crystal & symmetry & system & functional & remark & electron affinity (EA) [eV] & measured \\
\hline
SnGeC$_2$ & - & nanosheet & PBE+SOC & - & 2.95 & - \\
α-SnO & P4/nmm & sheet, 3 layers & PBE+D3(BJ) & - & 3.79 & SnO (P4/nmm): electron affinity = 3.8 eV (printed film about 4 nm thick, UPS) \\
ZrAsBr & - & sheet & DFT (LDA) & doubtful & 3.74 & - \\
GeS$_2$ (germanium disulfide) & P4$_2$/nmc & nanosheet, thickness 1 layer & DFT (LDA) & - & 4.50 & - \\
cubic indium nitride & - & (110) facet, film thickness 5.3 Å & revPBE+D3(BJ) & - & 4.32 & InN (P63mc): electron affinity = 5.8 eV (approximate value) \\
tetragonal zirconia & - & (100) facet, film thickness 10.8 Å & PW91 & - & 2.30 & ZrO2 (phase not stated): electron affinity = 2.4 eV \\
2H-WS2 & P63/mmc & sheet, 3 layers & HSE06@PBE & - & 3.67 & WS2 (R3m): electron affinity = 3.62 eV (film, 1 layer, inverse photoemission with UPS) \\
GaAlPSb & P3m1 & (11-20) facet, film thickness 8.2 Å & DFT-PBE & - & 3.97 & - \\
Sc$_2$Te$_3$ (scandium(III) telluride) & R-3m & nanosheet, thickness 1 layer & PBE+D2 & - & 4.76 & - \\
zincblende SiGe & - & (110) facet, 7.9 Å slab, dangling bonds saturated with H & DFT-PBE & - & 3.35 & - \\
Ba$_2$LaTaO$_6$ & C2/m & (010) facet, film thickness 12.3 Å & DFT-PBE & - & 2.56 & - \\
In$_2$S$_3$ (indium sulfide) & R-3c & (0001) facet, film thickness 11.9 Å & HSE06@PBE & - & 5.68 & - \\
InGaAlAs$_3$ & Imm2 & (010) facet, film thickness 6.2 Å & DFT-PBEsol & - & 4.85 & - \\
LiAlO$_2$ (lithium aluminate) & P4$_1$2$_1$2 & (001) facet, film thickness 6.3 Å & HSE06@PBE & - & 2.16 & - \\
Ge$_2$BiSb$_3$Te$_8$ & Pm & nanosheet, thickness 1 layer & DFT (LDA) & doubtful & 4.53 & - \\
PbF$_2$ (lead fluoride) & P4$_1$2$_1$2 & (001) facet, film thickness 10.0 Å & r2SCAN+D3(BJ) & - & 2.22 & - \\